Simulation summary

## Al1 Co1 Ru1 Ta1 (P4mm)
PBE results
remark: doubtful
Drude ħω_p (c-axis component): 1.902 eV
out-of-plane (c-axis) ρλ product: 51.03 10⁻¹⁶ Ω m²

## Fe1 Ge1 Sn1 (Ima2), ferromagnetic order
r2SCAN results
remark: doubtful: it includes the strain energy of another functional's geometry
formation energy: 0.17 eV per atom

## Al3 As2 P1 (P3m1)
GFN1-xTB (tight binding) results
compression modulus: 68 GPa

## Mg3 O6 W1 (R3̄)
PET-MAD-S 1.6+D3(BJ) (machine-learned potential) results
V/N: 10.8 Å^3/atom

## Si7 Sn1 (P2₁/m), uniaxial [001] strain of +0.8%
GFN1-xTB (tight binding) results
calculated bandgap energy: 0.00 eV

## Ge2 Pd6 Si1 (P6̄)
MACE-MPA-0 (machine-learned potential) results
lowest optical-branch frequency at the BZ center (negative for an imaginary mode): 29.27 1/cm

## cubic barium titanate, under biaxial strain of +1.5% in the (110) plane
PBE results
V/N: 13.4 Å^3/atom
lab value: unstrained BaTiO3 (Pm-3m): volume 12.87 Å³/atom (diffraction)

## C4 Nb1 Zr3 (R3̄m), uniaxial [11̄00] strain of -1.2%
vdW-DF-cx results
density of states within about 0.2 eV of the Fermi energy: 0.272 states/eV per atom

## NbCoAl (Amm2)
PBE results
density of states within about 0.4 eV of the Fermi energy: 0.936 states/eV per atom

## Au1 Na1 Se1 (P6₃/mmc)
PET-MAD-S 1.6 (machine-learned potential) results
formation energy: -0.65 eV per atom

## Nb1 O5 Ta1 (Cmcm)
MACE-MPA-0 (machine-learned potential) results
V/N: 19.3 Å^3/atom

## Mo2 Se3 Te1 (P3m1), P3m1 configuration, 24% heteroatomic pairs
LDA results
remark: doubtful: it includes the strain energy of another functional's geometry
relative energy vs. the P3m1 ordering with 6% heteroatomic pairs: -0.002 meV per atom

## O5 P1 Ta1 (C2/c), under biaxial strain of -3.6% in the (100) plane
CHGNet 0.3.0 (machine-learned potential) results
V/N: 12.8 Å^3/atom
lab value: unstrained O5 P1 Ta1 (P21/c): volume 14.08 Å³/atom (diffraction)

## Hf2 O8 Ti1 Zr1 (Pmm2)
LDA results
calculated bandgap energy: 2.24 eV

## 2H-SiGe
PBEsol results
calculated bandgap energy: 0.35 eV
lab value: Si0.5Ge0.5 (alloy, amorphous): optical gap 1.43 eV (film, hydrogenated a-Si,Ge:H, about 50 at.% Ge, magnetron sputtered, Tauc plot)

## AgCu3O2 (R-3m), at 16 GPa
r2SCAN results
calculated bandgap energy: 1.03 eV

## Pd2 Si2 Y1 (I4/mmm)
PBEsol results
compression modulus: 145 GPa

## Cu6MnO8 (R-3m)
PBE results
density: 6.092 g cm⁻³
mean nearest-neighbour (NN) spacing: 1.948 angstrom
cell length a: 6.133 angstrom
c-axis length: 14.16 angstrom
average distance from the Cu site to its 6 nearest neighbors: 2.145 angstrom

## Ge1 O2 Sn1, sheet, uniaxially strained by -1.2% along a shortest lattice vector
PBEsol results
valence band maximum below the vacuum level: 5.49 eV

## Co1 Ru1 (Pm3̄m)
PBE results
magnetic moment per atom: 0.84 μ_B/atom

## O6 Sn1 Sr2 Zr1 (I4/m), +2.25% (001) biaxial strain, out-of-plane dimension fixed
PBEsol results
E_strained − E_unstrained: 13.36 meV per atom
avg. in-plane stress (+ = tension): 7.016 GPa

## Mo2S3Se, sheet
PBE0@PBE results
remark: doubtful
valence band maximum below the vacuum level: 6.46 eV

## Ba1 O2 Sn1 (Cmc2₁)
LAK results
remark: doubtful: it includes the strain energy of another functional's geometry
formation energy: -2.07 eV per atom

## Ge2 N2 O1 (Cmc2₁), under biaxial strain of -2% in the (010) plane
revPBE+D3(BJ) results
electron effective mass m*: 0.34 m_e

## As2 Se3 V3 (P6̄2m), [0001]–[11̄00] shear strain: +4.5%
LDA results
remark: not the ground state
calculated bandgap energy: 0.00 eV

## Al2 Ge2 O5 (P3̄m1)
LDA results
V/N: 10.7 Å^3/atom

## Au2 Sb1 (P4/nmm)
MACE-MPA-0 (machine-learned potential) results
V/N: 21.5 Å^3/atom

## Ge1 Sn1 Te2 (Cm)
PBEsol results
calculated min. direct gap: 0.238 eV

## Mg1 S4 Zn3 (P4̄3m), under biaxial strain of -1.5% in the (111) plane
PET-MAD-S 1.6 (machine-learned potential) results
E_strained − E_unstrained: 3.940 meV per atom
avg. in-plane stress (+ = tension): -2.133 GPa

## manganese selenide (MnSe) (R3̄m), under biaxial strain of -1.5% in the (0001) plane
AM05+U results
calculated bandgap energy: 1.29 eV
lab value: unstrained MnSe (NaCl type, Fm-3m): band gap 2.5 eV

## Ga3AlN4 (P3m1), +1% biaxial strain in the (0001) plane
PBE results
directional harmonic mean hole mass ⟨1/m_h*⟩⁻¹: 0.440 m_e
E_strained − E_unstrained: 2.667 meV per atom
avg. in-plane stress (+ = tension): 3.980 GPa

## Ni3 Pt1 Si4 (Pm)
PBE results
V/N: 13.1 Å^3/atom